Within mTASK, LaVI5O16 (space group P21/c, no. 14) (using the r²SCAN-relaxed structure) is found to have a computed least direct gap of 2.07 eV.
orthorhombic I (space group Cmce) was studied in OFR2, where its longitudinal speed of sound equals 2.14 km/s, its transverse speed of sound equals 1.27 km/s and its Debye temperature equals 106 K. In the lab, it shows a Debye temperature of 106 K (calorimetric, heat capacity Debye fit).
Within B3LYP, BiO(IO3) (space group Pca21) is found to have a computed least direct gap of 4.44 eV.
Heusler Mn2VGa (space group Fm-3m) was studied in r2SCAN meta-GGA, where its lattice constant a equals 6.052 Å. Experiment gives Mn2VGa (Fm-3m) a = 5.914 Å (polycrystal, powder XRD).
rocksalt TiC (space group Fm-3m, no. 225) was studied in PET-OMATPES (a learned potential that was trained on r2SCAN), at its own relaxed structure and not DFT's, where its volume equals 10.2 Å³ per atom. Measurements on it find a volume of 10.13 Å³/atom (diffraction).
Within r2SCAN0, Na2SiO3 (space group Cmc21, no. 36) is found to have a computed least direct gap of 7.22 eV.
ScNi2 (space group Fd-3m, no. 227) was studied in MACE-MPA-0 (a learned potential that was trained on PBE), at its own relaxed structure and not DFT's, where its formation energy equals -0.52 eV per atom. In experiments on it, the formation enthalpy is -129 kJ/mol (powder, direct synthesis calorimetry).
Within HSEsol, α-Sm (space group R-3m) (remark: perhaps far from converged in the k-mesh) is found to have a Debye temperature of 180 K. In the lab, it shows a Debye temperature of 165 K (298 K, from elastic constants).